Compound & Space group & Case & Functional & Remark & Result & lab value \\
\hline
PbCd2SSe2 & P-3m1 & - & PBE & - & volume 24.6 Å³/atom & - \\
HfTiO$_{4}$ & #65 & fixed SnHfO$_{4}$ cell & PBEsol & - & lowest optical phonon at the zone centre (negative if imaginary) -276.0 cm⁻¹; mean electronic relative permittivity 6.393; long-wavelength refractive index (mean over directions) 2.528 & HfTiO4 (orthorhombic, Pbcn): refractive index = 2.08 (film, at 550 nm, as deposited, XPS Hf:Ti 0.48:0.52) \\
B1 ZnO & - & - & PET-OMat-S (machine-learned potential) & - & volume 10.2 Å³/atom & ZnO (P63mc): volume = 11.90 Å³/atom (293 K, diffraction) \\
Co$_{7}$SrO$_{9}$ & #123 & - & PBE+U & - & magnetic moment 0.88 μB/atom & - \\
Ge$_{7}$Si & #8 & - & PBEsol & - & calculated band gap 0.00 eV & - \\
MnW$_{4}$Si & #124 & - & PBE & - & largest spin moment on one atom 0.710 μB & - \\
Ga2PSb & P-4m2 & - & r2SCAN & - & shear modulus (Hill average) 43.13 GPa; Young's modulus (Hill average) 106.9 GPa; elastic constant C11 134.0 GPa; elastic constant C12 23.04 GPa; elastic constant C13 47.49 GPa & - \\
Hf$_{2}$SrCaO$_{6}$ & #123 & - & PBEsol & - & density 7.002 g/cm³; mean distance to the nearest neighbour 2.218 Å; lattice constant a 5.797 Å; lattice constant c 4.098 Å; mean distance from the Hf site to its 6 nearest neighbours 2.049 Å & - \\
AlInPAs & #156 & - & LDA & - & lowest optical phonon at the zone centre (negative if imaginary) 59.67 cm⁻¹ & - \\
MnFeCo6 & P4/mmm & +1.2% biaxial strain in the (100) plane & MEAM (force field) & - & energy relative to the unstrained cell 2.141 meV/atom; mean in-plane stress, positive in tension 2.490 GPa & - \\
LaLuSc2O6 & Pm & - & mBJ & doubtful & hole mass (harmonic mean over directions) 3.422 m_e & - \\
hexagonal ZnSe & - & - & PBE & - & calculated band gap 1.17 eV & band gap = 2.8 eV (wurtzite, 0 K, direct) \\
SnSiO$_{4}$ & #4 & ε = +3.6% along [100], all other strain components zero & AM05 & - & hole mass (harmonic mean over directions) 4.600 m_e & - \\
Ni3ZnO4 & Pm-3n & - & PBEsol & - & density of states within about 0.4 eV of the Fermi level 0.366 states/eV per atom & - \\
ZnS3 & P-4m2 & - & PBEsol & - & density 3.876 g/cm³; mean distance to the nearest neighbour 2.338 Å; lattice constant a 4.405 Å; lattice constant c 3.568 Å; mean distance from the Zn site to its 6 nearest neighbours 2.748 Å & - \\
Zn$_{2}$CdSeTe$_{2}$ & #8 & - & PBEsol & - & volume 27.8 Å³/atom & - \\
SnGeSi$_{4}$ & #156 & +1.5% uniaxial strain parallel to [1$\bar{1}$00] & MACE-MPA-0 (machine-learned potential) & - & energy relative to the unstrained cell 1.511 meV/atom; uniaxial stress, positive in tension 1.397 GPa & - \\
AlGaSc$_{2}$O$_{6}$ & #146 & - & MACE-MPA-0 (machine-learned potential) & without LO-TO splitting & highest zone-center phonon 655 cm-1 & - \\
W2S3Se & P2/m & - & r2SCAN+D3(BJ) & - & energy relative to the Pmm2 order -1.547 meV/atom & - \\
TiS$_{2}$ & - & 2D slab, fixed SnS$_{2}$ cell & rev-vdW-DF2 & - & electron affinity 5.97 eV & - \\
Ti$_{2}$CN & #12 & - & GFN1-xTB (tight binding) & - & energy relative to the Cm order 1.712 meV/atom & - \\
GdNaSSe & #160 & biaxial ε$_{∥}$ = -3%, (0001) plane & MACE-MPA-0 (machine-learned potential) & - & volume 24.1 Å³/atom & - \\
PbTiLa & #194 & - & MACE-MPA-0 (machine-learned potential) & - & shear modulus (Hill average) 28.95 GPa; Young's modulus (Hill average) 73.32 GPa; elastic constant C11 119.5 GPa; elastic constant C12 62.42 GPa; elastic constant C13 31.33 GPa; elastic constant C33 48.73 GPa & - \\
EuCoPdAl9 & P-6m2 & - & PBEsol & - & density of states within about 0.4 eV of the Fermi level 0.530 states/eV per atom; spin polarisation near the Fermi level 45.69 %; largest spin moment on one atom 6.614 μB & - \\